Simulation summary

PBE predicts that the (101̄0) facet of In₆AsP₂Sb₃ (space group P31m, trigonal) (20.1 Å thick film) has a surface energy per unit area of 0.3 J/m².

Experiment gives LiNbO3 (R3c) a formation enthalpy of -1342 kJ/mol, or -2.782 eV/atom (rhombohedral, powder, 298 K, oxide melt solution calorimetry with thermochemical cycle). PBEsol predicts that trigonal lithium niobate has a formation enthalpy of -2.6 eV per atom.

Measurements on undoped BC2N (phase not stated) find a band gap of 2.1 eV (indirect, high-resolution EELS). PBE0 predicts that a neutral Nᵢ center in BC₂N (space group P222₁, orthorhombic) (biaxially strained by -0.8% in the (010) plane, cell of 64 atoms) has a calculated largest Eg near the Fermi energy of 3.412 eV, a calculated HOMO-LUMO energy gap ΔEHL of 3.412 eV, a total spin moment per cell of 1 μB and a largest atomic spin magnetic moment of 0.265 μB.

LDA predicts that a neutral V_Ga center in GaBS₂ (space group P6̄m2, hexagonal) (32-atom cell, μi = μi(pure element)) (remark: doubtful: it includes the strain energy of another functional's geometry) has a formation energy of 3.3 eV.

PBE gives WTaO4 (space group P-421m) a volume of 12 Å3/atom.

HSE06@PBE gives a (10-10) film of ZnTe (about 11 Å thick, with S for the outermost Te) a valence band maximum below the vacuum level of 6.0 eV.

r2SCAN+rVV10 predicts that HfTi7Si8 (space group Pm) has a density of electronic states g(E) within roughly 0.4 eV on either side of the Fermi level of 0.362 states/eV per atom.

PBEsol gives the (110) surface of TiNbCN (space group P4/mmm) (8.7 Å film) an E_vac − EF of 3.4 eV.

SevenNet-0 (machine-learned potential) predicts that a neutral v_S center (next to 3 V) in WVS₄ (space group Amm2, orthorhombic) (referenced to the elemental phases, 24 atoms per supercell, biaxial ε∥ = -3% in (101̄0)) (remark: doubtful: it includes the strain energy of another functional's geometry) has a formation energy of 1.3 eV.

As measured, SiO2 (quartz, P3121) has a mean surface energy of 0.78 J/m² (powder). BKS (force field) gives the (0001) facet of alpha-quartz silica (space group P3₂21, trigonal) (5.5 Å thick film) a surface energy per unit area of 3.6 J/m².

PBEsol predicts that RbSn4P3O12 (space group F-43c) has a volume of 16 Å3/atom.

LAK gives a neutral V_Pb center in Sn₃PbTe₄ (space group Pm3̄m, cubic) (simulation box of 32 atoms) a calculated HOMO-LUMO energy gap ΔEHL of 0.000 eV.

PBE gives the (101̄0) facet of lutetium fluoride (space group P3̄m1, trigonal) (10.1 Å thick film) a valence band maximum below the vacuum level of 8.7 eV.

PBEsol gives a neutral V_Ga center (site 1 of 3) in Ga₃Al₃P₂As₄ (space group P3m1, trigonal) (36-atom cell, μi = μi(pure element)) (remark: doubtful) a formation energy of 3.2 eV.

PBE gives the (100) surface of Sc4AlN5 (space group C2/m) (9.1 Å film) a surface energy per unit area of 3.3 J/m².

PET-OMat-S (machine-learned potential) predicts that a Ga_Co center in CoAgAl₄ (space group R3̄m, rhombohedral) (1-in-4 replacement) has an energy of substitution of 0.8 eV.

PBEsol predicts that the (110) facet of LiAsSe₂ (space group C2/m, monoclinic) (16.2 Å thick film) (remark: doubtful: the cells may differ in a second way, such as a distortion that only some of them made, so their differences needn't come from the stated change) has a mean nearest-neighbor separation of 2.449 angstrom and a shortest interatomic distance of 2.326 angstrom.

PBE predicts that orthorhombic nickel germanide (space group Pnma, orthorhombic) (remark: doubtful: it includes the strain energy of another functional's geometry) has a formation enthalpy of -0.3 eV per atom.

r2SCAN gives a neutral O interstitial in Ti4GeSi7 (space group C2) (24-atom cell) a largest host-atom relaxation distance of 0.362 angstrom.

r2SCAN predicts that a Sb_Se center (site 3 of 3) in ordered In₀.₂₅Ga₀.₇₅Te₀.₂₅Se₀.₇₅ (space group P3m1, trigonal) (1-in-12 replacement) (remark: doubtful) has a total spin moment per cell of 0.493 μB and a largest atomic spin magnetic moment of 0.042 μB.

HSE06 predicts that a neutral S_Ga center in a sheet of gallium(II) sulfide (simulation box of 36 atoms) has a calculated largest Eg near the Fermi energy of 1.633 eV, a calculated HOMO-LUMO energy gap ΔEHL of 0.816 eV and a largest atomic spin magnetic moment of 0.389 μB.

HSE06+D3(BJ) predicts that the (010) surface of PbZnO2 (space group P21/m) (5.5 Å film) has a calculated bandgap energy of 3.6 eV.

PBE+D3(BJ) predicts that a Pb_In center (site 4 of 4) in ordered InSe₀.₇₅S₀.₂₅ (space group C2/m, monoclinic) (dopant: Pb, 6.25%) (remark: doubtful: the moment doesn't fit the electron count, so bands are partly filled on this k-mesh) has a total spin moment per cell of 0.766 μB and a largest atomic spin magnetic moment of 0.104 μB.

LDA predicts that the (110) surface of TiSnS4 (space group Imma) (5.1 Å film) has a valence band maximum below the vacuum level of 6.1 eV.